First-principles data

When rhombohedral C$_{6}$HfSi$_{5}$ (R3) (+3% biaxial strain in the (0001) plane) is calculated with HSE06 hybrid DFT, the theoretical lowest direct bandgap is 3.064 eV.
We ran HSE06 hybrid DFT on monoclinic Ba$_{2}$Ga$_{2}$O$_{6}$Sr (C2/m) and found that its theoretical lowest direct bandgap is 4.132 eV.
When monoclinic SeTe$_{7}$W$_{4}$ (Cm) (+1.6% uniaxial strain along [001]) is calculated with rVV10, the theoretical lowest direct bandgap is 0.769 eV.
We ran r2SCAN+D3(BJ) on rhombohedral HgMgO$_{2}$ (R$\bar{3}$m) and found that its theoretical lowest direct bandgap is 2.853 eV.
We ran HSE06 hybrid DFT on tetragonal ClO$_{2}$PbY (I4mm) and found that its theoretical lowest direct bandgap is 4.415 eV.
When rhombohedral lanthanum scandate (R3c) is calculated with evGW0@PBEsol, the theoretical lowest direct bandgap is 6.866 eV. In experiments on LaScO3 (Pnma), the band gap is 6.0 eV (onset of optical conductivity).
We ran HSE06 hybrid DFT on monoclinic Br$_{3}$ClCsInRb$_{2}$ (Pm) (+1.6% biaxial strain in the (001) plane) and found that its theoretical lowest direct bandgap is 4.206 eV.
When monoclinic CsGe$_{2}$H$_{6}$Na (Pm) is calculated with r2SCAN+D3(BJ), the theoretical lowest direct bandgap is 2.677 eV.
We ran B3LYP on orthorhombic Mg$_{3}$O$_{4}$Zn (Cmmm) (+2% biaxial strain in the (001) plane, other dimensions held) and found that its theoretical lowest direct bandgap is 5.447 eV.
We ran HSE06 hybrid DFT on monoclinic AlB$_{2}$GaN$_{4}$ (Pm) (+3% biaxial strain in the (010) plane) and found that its theoretical lowest direct bandgap is 4.857 eV, its E$_{strained}$ − E$_{unstrained}$ is 30.79 meV atom⁻¹ and its avg. in-plane stress (+ = tension) is 19.63 GPa.
We ran DFT (PBEsol) on BeZn4SeTe4 (Imm2) (+1.5% biaxial strain in the (100) plane, other dimensions held) and found that its theoretical lowest direct bandgap is 1.235 eV.
When rhombohedral Al$_{4}$InP$_{5}$ (R3m) is calculated with DFT (PBEsol), the theoretical lowest direct bandgap is 1.964 eV.